Sr-Ag-Au compound SrAg2Au3 (Cmmm) | GGA-PBE | density of states within about 0.4 eV of the Fermi level 0.359 states/eV per atom | energy of mixing from SrAg5 and SrAu5 in the P6/mmm structure -44.40 meV/atom
Al6PAs5 (P3m1), neutral As vacancy (site 4 of 5), 48-atom cell | HSE (remark: doubtful) | net spin moment of the cell 0.500 μB | largest spin moment on one atom 0.037 μB
ordered Hf0.5Ti0.5N (P-6m2), neutral titanium-on-hafnium antisite, 36 atoms/cell | GGA-PBEsol | density of states within about 0.4 eV of the Fermi level 0.297 states/eV per atom
Na3As-type lithium phosphide, (11-20) slab, thickness t = 8.5 Å | PBE+D3 | ionization potential 4.1 eV
Ge4S2SeTe (Cm), 2D sheet, 1L nanosheet | rev-vdW-DF2 (remark: doubtful) | electron affinity 3.8 eV
chalcopyrite CdGeAs2 (I-42d) | GGA-PBEsol | calculated band gap 0.0 eV [observed: band gap = 0.57 eV]
1T-Li2MnO2, (0001) slab, thickness t = 5.2 Å | PW91 | calculated band gap 0.8 eV
indium gallium sulfide (InGaS3) (R3c) | HSE | calculated widest gap near the Fermi level 1.439 eV | calculated gap between filled and empty levels 1.439 eV [observed: InGaS3 (P61): band gap = 2.73 eV (imaging spectroscopic ellipsometry)]